Calculated properties

| Crystal | Space group | System | Functional | Result | experiment |
|---|---|---|---|---|---|
| trigonal AlBN2 | P3m1, No. 156 | carbon dopant on a nitrogen site (CN) (next to 1 Al and 3 B), -1% equibiaxial strain parallel to (0001), C doping level 25% | PBEsol | unit-cell edge length a 2.823 Å; lattice parameter c 4.822 Å; mean dopant–neighbour distance over the 4 closest atoms 1.815 Å; change in average atomic volume 2.983 % | - |
| orthorhombic Ta2AsP | Imm2, No. 44 | silicon dopant on a phosphorus site (SiP), 11.1% Si doping, -1% biaxial strain in the (001) plane ({001} in the parent tetragonal cell) | PBE | unit-cell edge length a 3.346 Å; length of lattice vector b 3.386 Å; lattice parameter c 11.72 Å; mean dopant–neighbour distance over the 6 closest atoms 2.571 Å; change in average atomic volume 0.102 % | - |
| orthorhombic zirconium titanium oxide (ZrTi2O) | Cmmm, No. 65 | tungsten dopant on a zirconium site (WZr) (14-fold site), doped with 25% tungsten | PBE | unit-cell edge length a 4.914 Å; length of lattice vector b 8.038 Å; lattice parameter c 5.893 Å; mean dopant–neighbour distance over the 14 closest atoms 3.050 Å; change in average atomic volume -4.122 % | - |
| orthorhombic Pt-Ag-Zn compound Pt2AgZn | Pmmm, No. 47 | magnesium dopant on a silver site (MgAg), biaxial ε_∥ = +1% on (100) ≡ {100}_tet, doping level 1/8 | PBEsol | unit-cell edge length a 2.796 Å; length of lattice vector b 3.705 Å; lattice parameter c 5.815 Å; mean dopant–neighbour distance over the 12 closest atoms 2.791 Å; change in average atomic volume 0.011 % | - |
| MnP-type PdSi | Pnma | - | PBEsol | unit-cell edge length a 5.548 Å; length of lattice vector b 3.446 Å; lattice parameter c 6.092 Å; ρ_calc 7.671 g/cm3; mean nearest-neighbour distance 2.432 Å; minimum nearest-neighbour distance 2.432 Å | a = 5.65, b = 3.4, c = 6.15 Å (powder, X-ray diffraction, on the paper's own axes), density = 7.69 g/cm³ |
| 21R-silicon carbide | - | nitrogen dopant on a carbon site (NC) (site 4 of 7), doped with 4.76% nitrogen | PBEsol | unit-cell edge length a 3.077 Å; lattice parameter c 52.75 Å; mean dopant–neighbour distance over the 4 closest atoms 1.907 Å; change in average atomic volume -0.532 % | - |
| hexagonal manganese palladium germanide (MnPdGe) | P-62m, No. 189 | - | LDA | unit-cell edge length a 6.921 Å; lattice parameter c 2.980 Å; ρ_calc 9.429 g/cm3; mean nearest-neighbour distance 2.514 Å; minimum nearest-neighbour distance 2.458 Å | a = 6.639, c = 3.577 Å (diffraction) |
| hexagonal tungsten molybdenum oxide (WMoO4) | P-6m2, No. 187 | - | PBE+D3(BJ) | unit-cell edge length a 2.823 Å; lattice parameter c 10.00 Å | - |
| monoclinic magnesium cadmium zinc oxide (MgCdZn6O8) | Cm, No. 8 | aluminum dopant on a zinc site (AlZn) (site 4 of 4), doped with 5.56% aluminum | PBEsol | unit-cell edge length a 10.56 Å; length of lattice vector b 6.539 Å; lattice parameter c 7.732 Å; mean dopant–neighbour distance over the 4 closest atoms 1.809 Å; change in average atomic volume -0.111 % | - |
| AgPdAl2 | Fm-3m | Si substituting for Al, 25% Si | PBE | unit-cell edge length a 6.279 Å; mean dopant–neighbour distance over the 8 closest atoms 2.736 Å; change in average atomic volume 0.471 % | - |
| tetragonal dihafnium silicide (Hf2Si) | I4/mcm, No. 140 | - | LDA | unit-cell edge length a 6.453 Å; lattice parameter c 5.117 Å | a = 6.48, c = 5.21 Å (tetragonal) |
| trigonal HfNb2CN2 | P-3m1, No. 164 | tantalum dopant on a hafnium site (TaHf), 1 of 4 replaced | PBEsol | unit-cell edge length a 3.138 Å; lattice parameter c 7.680 Å; mean dopant–neighbour distance over the 6 closest atoms 2.210 Å; change in average atomic volume -0.635 % | - |
| monoclinic cadmium zinc sulfide (Cd3Zn2S5) | Cm, No. 8 | - | PBEsol | unit-cell edge length a 13.18 Å; length of lattice vector b 3.962 Å; lattice parameter c 9.793 Å; ρ_calc 4.666 g/cm3; mean nearest-neighbour distance 2.401 Å; angle between the a and c axes of the conventional cell 119.0 ° | - |
| CuAl2-type chromium diantimonide | - | - | PBE | unit-cell edge length a 6.535 Å; lattice parameter c 5.761 Å; ρ_calc 7.978 g/cm3; mean nearest-neighbour distance 2.849 Å; minimum nearest-neighbour distance 2.849 Å | CrSb2 (loellingite, Pnnm): density = 7.25 g/cm³ (80 K) |
| WSSe | - | bismuth dopant on a sulfur site (BiS) in a sheet, 1 of 12 replaced | PBE | unit-cell edge length a 3.260 Å; thickness t measured between outermost atomic centres 3.932 Å; mean dopant–neighbour distance over the 3 closest atoms 2.903 Å; relative variation of the area per atom 0.443 % | - |
| orthorhombic iron cobalt nickel boride (FeCo2NiB2) | Fmm2, No. 42 | - | PBEsol | unit-cell edge length a 4.161 Å; length of lattice vector b 7.056 Å; lattice parameter c 6.957 Å; ρ_calc 8.261 g/cm3; mean nearest-neighbour distance 2.103 Å; minimum nearest-neighbour distance 2.080 Å | - |